Calculated properties

The (001) facet of SrRh2Ge2 (space group I4/mmm) was studied in DFT (PBE), where its WF equals 1.76 eV.
The (110) surface of Ba2Ir (space group P42/mnm) was studied in DFT (PBE), where its WF equals 2.18 eV.
Within r2SCAN meta-GGA, the (311) facet of MgPdPt (space group Cmmm) is found to have a WF of 4.57 eV.
The (001) facet of KCu2Se2 (space group I4/mmm) was studied in DFT (PBE), where its WF equals 2.15 eV.
Within r²SCAN+rVV10, the (01-15) facet of TlSn2As2 (space group R-3m) is found to have a WF of 4.45 eV.
The (010) facet of AcRh2B2 (space group Fddd) was studied in r2SCAN meta-GGA, where its WF equals 3.57 eV.
Within r2SCAN meta-GGA, the (114) facet of ZrIr3Pt2Al2 (space group P4/mmm) is found to have a WF of 5.04 eV.
The (01-11) facet of WB3 (tungsten triboride) (space group P-3m1) was studied in r2SCAN meta-GGA, where its WF equals 5.09 eV.
Within r2SCAN meta-GGA, the (110) surface of Heusler LuPd2In (space group Fm-3m) is found to have a WF of 3.91 eV.
The (110) facet of Heusler ScAg2In was studied in r²SCAN+rVV10, where its WF equals 4.22 eV.
The (010) facet of CrB-type ThPt was studied in DFT (PBE), where its WF equals 2.81 eV.
Within DFT (PBE), the (0001) surface of Th2Sn (space group P63/mmc) is found to have a WF of 3.11 eV.
Within r²SCAN+rVV10, the (110) surface of WTc2As (space group Fm-3m) is found to have a WF of 4.41 eV.
Within DFT (PBE), the (0001) facet of BaTh2N3 (space group P-3m1) is found to have a WF of 2.50 eV.
Within DFT (PBE), the (331) facet of fcc metallic lead is found to have a WF of 3.69 eV. In experiments on Pb (Fm-3m), the work function is 4.25 eV.
Within DFT (PBE), the (130) facet of CrB-type tantalum monoboride is found to have a WF of 4.62 eV. As measured, TaB (Cmcm) has a work function of 2.89 eV.